{"compound": "rutile (TiO2)", "system": "-0.8% uniaxial deformation along [001]", "method": "Buckingham (force field)", "volume per atom [Å3/atom]": 10.1, "lab value": "unstrained TiO2 (P42/mnm): volume = 10.41 Å³/atom (diffraction)"}
{"compound": "In3GaAs4", "space_group": "P-43m", "system": "+0.8% uniaxial strain along [111]", "method": "vdW-DF-cx", "volume per atom [Å3/atom]": 27.8}
{"compound": "rock salt TiN", "method": "GFN1-xTB (tight binding)", "volume per atom [Å3/atom]": 9.2, "lab value": "volume = 9.51 Å³/atom (diffraction)"}
{"compound": "Ni9Fe3Nd2As7", "space_group": "P-6", "method": "DFT (PBE)", "volume per atom [Å3/atom]": 14.2}
{"compound": "TiZr", "space_group": "Pm-3m", "system": "under an applied pressure of 15 GPa", "method": "PET-OMat-S (machine-learned potential)", "volume per atom [Å3/atom]": 17.5}
{"compound": "BiSbSeTe2", "space_group": "Imm2", "system": "+0.75% uniaxial deformation along [100]", "method": "PET-OMAD-S (machine-learned potential)", "volume per atom [Å3/atom]": 29.8}
{"compound": "rock salt SnAs", "method": "DFT (PBE)", "volume per atom [Å3/atom]": 24.4}
{"compound": "Zr2Sn2S7Se", "space_group": "P3m1", "system": "at 1 GPa", "method": "PBE+D3(BJ)", "volume per atom [Å3/atom]": 22.0}
{"compound": "24R-SiC", "space_group": "R3m", "method": "SevenNet-l3i5 (machine-learned potential)", "volume per atom [Å3/atom]": 10.5, "lab value": "volume = 10.37 Å³/atom (24-layer polytype, diffraction)"}
{"compound": "NbCo", "space_group": "Pm-3m", "method": "PET-OMat-S (machine-learned potential)", "volume per atom [Å3/atom]": 14.8}
{"compound": "IrO2", "space_group": "P42/mnm", "method": "LAK", "volume per atom [Å3/atom]": 11.1, "lab value": "volume = 10.68 Å³/atom (diffraction)"}
{"compound": "γ-TeO2", "method": "DFT (PBE)", "volume per atom [Å3/atom]": 16.8, "lab value": "volume = 15.23 Å³/atom (diffraction)"}
{"compound": "TiWO5", "space_group": "Pmc21", "method": "DFT (PBEsol)", "volume per atom [Å3/atom]": 16.0}
{"compound": "In8TeSSe6", "space_group": "Cm", "system": "(100) in-plane biaxial strain of +1.6%", "method": "PBE+D3(BJ)", "volume per atom [Å3/atom]": 30.3}
{"compound": "wurtzite GaN", "method": "GFN1-xTB (tight binding)", "volume per atom [Å3/atom]": 13.0, "lab value": "volume = 11.52 Å³/atom (diffraction)"}
{"compound": "TiPt4Si3", "space_group": "Pm", "method": "MACE-MPA-0 (machine-learned potential)", "volume per atom [Å3/atom]": 15.8}
{"compound": "MgTe", "space_group": "Fm-3m", "system": "started as P3121", "method": "DFT-LDA", "volume per atom [Å3/atom]": 25.5, "lab value": "MgTe (P63mc): volume = 33.00 Å³/atom (diffraction)"}
{"compound": "Al7P2As5", "space_group": "R3m", "method": "DFT (PBE)", "volume per atom [Å3/atom]": 22.7}
{"compound": "HfZrTiSiO8", "space_group": "I-4m2", "system": "+2% biaxial strain in the (110) plane", "method": "DFT (PBE)", "volume per atom [Å3/atom]": 12.0}
{"compound": "Zn2SeS", "space_group": "P3m1", "system": "-1% uniaxial deformation along [11-20]", "method": "r2SCAN+D3(BJ)-ATM", "volume per atom [Å3/atom]": 20.8}
{"compound": "β-SrSi2", "space_group": "I41/amd", "system": "-1.2% uniaxial deformation along [001]", "method": "DFT (PBEsol)", "volume per atom [Å3/atom]": 22.0, "lab value": "unstrained SrSi2 (I41/amd): volume = 22.63 Å³/atom (diffraction)"}
{"compound": "Na6SbAsO8", "space_group": "P23", "method": "DFT (PBEsol)", "volume per atom [Å3/atom]": 14.6}
{"compound": "AgGaSeTe", "space_group": "P3m1", "method": "PBE+D3(BJ)", "volume per atom [Å3/atom]": 27.9}
{"compound": "W2C", "space_group": "P-31m", "method": "PET-OMAD-S (machine-learned potential)", "volume per atom [Å3/atom]": 12.4}